DFT results

orthorhombic Cd2 Pb2 Se1 Te3 in Pmm2 / PET-MAD-S 1.6 (machine-learned potential) / mean atomic volume: 30.3 Å³/atom
B2 CoGa / SCAN / mean atomic volume: 11.4 Å³/atom; vs experiment: volume = 11.92 Å³/atom (diffraction)
TaPtS4 in P2/m / optB88-vdW / mean atomic volume: 20.0 Å³/atom
SrCuO2 in Cmcm / HISS / mean atomic volume: 13.7 Å³/atom
monoclinic Cr1 Mo5 in C2/m, +1% [010] uniaxial strain / MACE-MPA-0 (machine-learned potential) / mean atomic volume: 15.2 Å³/atom
tetragonal Ag1 Cr1 Na1 O4 in I4̄ / DFT-r2SCAN / mean atomic volume: 17.2 Å³/atom
tetragonal In3 N7 Sc4 in I4/mmm, (001) biaxial strain, ε = -0.5% / DFT-r2SCAN / mean atomic volume: 11.9 Å³/atom
hexagonal Al1 Ge1 Sr1 in P6̄m2 / DFT-PBEsol / mean atomic volume: 24.8 Å³/atom